Simulation summary

crystal  symmetry  system  lab value  theory  remark  volume [Å³ per atom]
Mo2S3Se  P3m1, no. 156  -  -  PET-MAD-S 1.6+D3(BJ) (machine-learned potential)  -  18
HfSi2N4  P21/m, no. 11  -  -  DFT-r2SCAN  -  12
LiInSn2As4  I-4  at 3 GPa  -  DFT-PBE  -  26
Au2Pb  Fd-3m  -  volume = 20.75 Å³/atom (diffraction)  DFT (LDA)  -  20
TaNbN2  C2/m, no. 12  under 6 GPa  -  DFT-PBE  -  11
CdSnH3F3  Pmmm  -  -  SevenNet-l3i5 (machine-learned potential)  -  19
CdMnTe2  Cm, no. 8  uniaxially strained by +3% along [100]  -  DFT-PBEsol  -  32
Ga6AlP2As5  R3m  -2% uniaxial strain along [0001]  -  SevenNet-0 (machine-learned potential)  -  23
GeGa2Te4  I-4m2  -  -  DFT-PBE  -  29
LaGeGa  I-4m2  -  -  DFT-PBE  -  24
Si3C  P3m1, no. 156  under 4.5 GPa  -  MEAM (force field)  doubtful: it relaxed to a cell whose proportions differ from the given one's by over 8%  15
Li4CTe6O  P-62m, no. 189  -  -  MACE-MPA-0 (machine-learned potential)  -  24
Cd3SSeTe  Cm, no. 8  ordered, space group Cm, 57% unlike pairs  -  DFT-PBEsol  -  29
Fe2PtPd  P4/mmm, no. 123  (100) in-plane biaxial strain of -1%  -  optB86b-vdW  -  13
ZrNbO4  P-4m2  -  -  DFT-PBEsol  -  11
As  Pm-3m, no. 221  -  As (R-3m): volume = 21.52 Å³/atom (299 K, diffraction)  DFT-PBEsol  -  20